Within HSE06+D3(BJ), a 2D form of vanadium telluride (VTe5) (Cmcm) (2 layers thick) (remark: doubtful: the k-mesh, or the interpolation on it, may be too coarse) is found to have an electron work function of 4.40 eV.

B1 ZrN was studied in BEEF-vdW, where its density of states within about 0.4 eV of the Fermi energy equals 0.330 states/eV per atom.

Within DD-r2SCANH, Se substituting for S in 2H-WS2 (P63/mmc) (1 in 16) is found to have a calculated largest spacing between adjacent energy levels near the Fermi level of 1.554 eV and a calculated energy of the lowest unoccupied state relative to the highest occupied state of 1.554 eV. In experiments on undoped WS2 (2H, P63/mmc), the band gap is 1.35 eV (bulk).

gallium aluminum selenide (GaAlSe3) (Cc) was studied in PBEsol, where its conduction-band effective mass equals 0.16 m_0.

Within PET-OMat-S (machine-learned potential), a neutral Te-on-Ti antisite in Ti4SnTe8 (I-4m2) (26-atom cell, from the pure elements) is found to have an energy of formation of 2.49 eV.

The (100) surface of Mn5Ge (Cmmm) (5.6 Å film) was studied in PBEsol (remark: doubtful), where its density of states within about 0.2 eV of the Fermi energy equals 1.043 states/eV per atom, its DOS spin polarization near EF equals -13.08 % and its largest atomic spin magnetic moment equals 3.064 μB.

A Mn-on-Bi substitution in trirutile-type Bi2MgO6 (1 in every 8 substituted) was studied in PBEsol, where its substitutional energy equals -0.75 eV.

Within PBEsol, FeAl2B2 (P4/mbm) is found to have a density of states within about 0.4 eV of the Fermi energy of 0.382 states/eV per atom, a largest atomic spin magnetic moment of 0.002 μB and a DOS spin polarization near EF of 0.26 %.

Re substituting for Cd in zinc-blende CdTe (F-43m) (1 in 16) was studied in PET-OMat-S+D3(BJ) (machine-learned potential), where its substitutional energy equals 4.20 eV.

Neutral O in an interstitial position in ordered MoS0.5Te1.5 (P3m1) (36-atom simulation cell) was studied in r2SCAN+rVV10 (remark: doubtful), where its total spin magnetic moment of the cell equals 0.210 μB and its largest atomic spin magnetic moment equals 0.033 μB.

Within r²SCAN, an Al-on-Cd substitution in cadmium chromium sulfide (CdCr2S4) (I41/amd) (1 in every 4 substituted) (remark: doubtful: the moment doesn't fit the electron count, so bands are partly filled on this k-mesh) is found to have a total spin magnetic moment of the cell of 24.89 μB and a largest atomic spin magnetic moment of 3.169 μB.

neodymium nickel antimonide (NdNiSb2) (P4/nmm) was studied in HSE06, where its calculated band-gap energy equals 0.00 eV.

Within r2SCAN+SOC, Mo substituting for Ti in Ti2CrZn (P4/mmm) (1 in 16) is found to have a density of states within about 0.4 eV of the Fermi energy of 0.913 states/eV per atom.

Within vdW-DF-cx, AlB2-type Ga2Ba(11-20) (13.1 Å thick layer) is found to have an electron work function of 2.58 eV.

A (10-10)-oriented surface of MgAu2Ga intermetallic (P63/mmc) (7.6 Å thick layer) was studied in PBEsol, where its specific surface energy equals 1.30 J m⁻².

Within rigid-ion Morse (force field), ordered Mg0.75Zn0.25O(100) (Imm2) (7.0 Å thick layer) is found to have a specific surface energy of 1.16 J m⁻².

Within PBEsol, ordered Mg0.25Zn0.75Rh(11-20) (R-3m) (4.2 Å thick layer) is found to have a specific surface energy of 1.86 J m⁻².

Within WC, a (100)-oriented surface of potassium rhodium phosphide (KRh2P2) (I4/mmm) (7.8 Å thick layer) is found to have an electron work function of 4.16 eV.

A (001)-oriented surface of manganese phosphide (Mn3P) (Cmcm) (8.6 Å thick layer) was studied in HSE06 (remark: not the ground state), where its calculated band-gap energy equals 0.00 eV. As measured, bulk Mn3P (I-4) has a band gap of 0 eV (a metal, no gap).

Within GFN1-xTB (tight binding), a neutral Mo interstitial in NbMo2ReS8 (Pmm2) (24-atom cell) (remark: doubtful: the cells may differ in a second way, such as a distortion that only some of them made, so their differences needn't come from the stated change) is found to have a density of states within about 0.4 eV of the Fermi energy of 0.484 states/eV per atom.

C substituting for N (site 3 of 4) in Ga2Al3N4P (R3m) (1 in 12) was studied in r2SCAN-L (remark: doubtful: it includes the strain energy of another functional's geometry), where its substitutional energy equals 1.68 eV.

Ti3Cu2 intermetallic (I4/mmm) was studied in PET-MAD-S 1.6 (machine-learned potential), where its single-crystal elastic constant C44 equals 85.88 GPa, its νH equals 0.315, its longitudinal sound velocity vl (polycrystalline) equals 5.506 km/s, its S-wave velocity of the polycrystalline material equals 2.864 km/s and its ΘD (elastic) equals 388.6 K. Experiment gives Cu0.4Ti0.6 (alloy, amorphous) a Debye temperature of 306 K (calorimetric, melt-spun ribbon, from low-temperature T^3 term, pulse calorimetry).

Within MS2, thallium indium antimonide (TlInSb4) (P6/mmm) (remark: doubtful) is found to have a density of states within about 0.4 eV of the Fermi energy of 0.459 states/eV per atom.

Within r²SCAN, a neutral O vacancy (site 5 of 6) in Hf3ZrO8 (Amm2) (24-atom cell) is found to have a calculated largest spacing between adjacent energy levels near the Fermi level of 3.021 eV and a calculated energy of the lowest unoccupied state relative to the highest occupied state of 1.609 eV.